| Crystal | Space group | Case | measured | Method | Volume [Å³/atom] |
|---|---|---|---|---|---|
| tetragonal Ba2 Bi1 O6 Sc1 | P4/mmm, tetragonal | P4/mmm order with 67% unlike pairs | - | MACE-MPA-0 (machine-learned potential) | 15.4 |
| monoclinic Ni1 Pt3 Si4 | Pm, monoclinic | +2.4% biaxial strain in the (001) plane | - | DFT (PBE) | 15.0 |
| In6Se7 | P21/m | +2.4% biaxial strain in the (001) plane | unstrained In6Se7 (P21): volume = 25.55 Å³/atom (diffraction) | PET-OMAD-S (machine-learned potential) | 25.9 |
| L12 Fe3Ga | Pm-3m, cubic | - | volume = 12.45 Å³/atom (diffraction) | DFT (LDA) | 11.3 |
| cubic cesium silver antimony bromide | - | - | - | DFT (PBE) | 36.8 |
| MoSi2-type Au2Al | - | - | - | LAK | 17.2 |
| orthorhombic ordered Sn0.5Si0.5O2 | Pmn2_1, orthorhombic | -0.5% biaxial strain in the (001) plane | - | vdW-DF-C09 | 10.1 |
| wurtzite gallium antimonide | P6_3mc, hexagonal | at 1 GPa | - | DFT (PBEsol) | 28.0 |
| tetragonal C1 Hf2 S2 | I4/mmm, tetragonal | - | - | DFT (LDA) | 19.3 |
| cubic Ru2 W1 | Fd-3m, cubic | - | - | DFT (PBE) | 15.0 |
| trigonal ordered HgS0.5Te0.5 | P3m1, trigonal | - | - | DFT (LDA) | 29.2 |
| Si4C3Ge | P-4m2 | - | - | PET-OMat-S (machine-learned potential) | 12.6 |
| trigonal tin dioxide | P3_121, trigonal | - | SnO2 (P42/mnm): volume = 11.92 Å³/atom (diffraction) | DFT (PBEsol) | 16.8 |
| karrooite (magnesium dititanate) | Cmcm, orthorhombic | - | volume = 11.37 Å³/atom (diffraction) | GFN1-xTB (tight binding) | 9.9 |
| GaAlN2 | P3m1 | -2.4% biaxial strain in the (0001) plane | - | PET-OMat-S (machine-learned potential) | 10.8 |
| trigonal Ca1 O2 Zn1 | P3m1, trigonal | - | - | rigid-ion Morse (force field) | 15.0 |
| rhombohedral C1 In2 Te1 | R3m, rhombohedral | +1% biaxial strain in the (0001) plane | - | MACE-MPA-0 (machine-learned potential) | 25.5 |
| cubic SrTiO3 | Pm-3m | -1% uniaxial strain along [001] | unstrained SrTiO3 (Pm-3m): volume = 11.91 Å³/atom (diffraction) | optB88-vdW | 12.1 |
| rock-salt AgCl | Fm-3m | -3% biaxial strain in the (110) plane | unstrained AgCl (Fm-3m): volume = 21.33 Å³/atom (diffraction) | RPBE | 23.7 |
| hexagonal C1 Mo1 N1 Ta1 | P-6, hexagonal | - | - | PET-OMat-S (machine-learned potential) | 11.4 |
| zinc-blende boron nitride | - | -2.4% biaxial strain in the (001) plane | unstrained BN (F-43m): volume = 5.91 Å³/atom (diffraction) | DFT (PBE) | 5.7 |
| tetragonal Co2 Ni1 | P4/nmm, tetragonal | - | - | DFT (LDA) | 10.0 |
| trigonal ordered Sc0.5Ga0.25Al0.25N | P3m1, trigonal | +0.8% biaxial strain in the (0001) plane | - | CHGNet 0.3.0 (machine-learned potential) | 12.9 |
| Li2Co3TaO8 | R-3m | -1% uniaxial strain along [0001] | - | PET-MAD-S 1.6 (machine-learned potential) | 9.6 |
| orthorhombic Au4 P4 Pb1 Sn1 | Amm2, orthorhombic | -0.75% biaxial strain in the (001) plane | - | MACE-MPA-0 (machine-learned potential) | 21.2 |
| orthorhombic Al1 Ba4 Sn3 | Pmm2, orthorhombic | +2.4% biaxial strain in the (001) plane | - | PET-MAD-S 1.6 (machine-learned potential) | 40.5 |
| tetragonal Al3 Co4 Fe1 | P4/mmm, tetragonal | +2% biaxial strain in the (100) plane | - | EAM (force field) | 12.8 |
| trigonal Ge2 Sb1 Te5 Y1 | P3m1, trigonal | - | - | rVV10 | 31.7 |
| LiEuErSe3 | C2/m | - | - | PBE+U | 25.2 |
| tetragonal Bi1 Mn2 Ti1 | I4/mcm, tetragonal | - | - | DFT (PBE) | 18.3 |
| trigonal Cu1 Ni1 Se2 | P3m1, trigonal | -1% biaxial strain in the (0001) plane | - | DFT (r2SCAN) | 18.1 |
| molybdenum | - | - | volume = 15.58 Å³/atom (diffraction) | DFT (PBE) | 15.8 |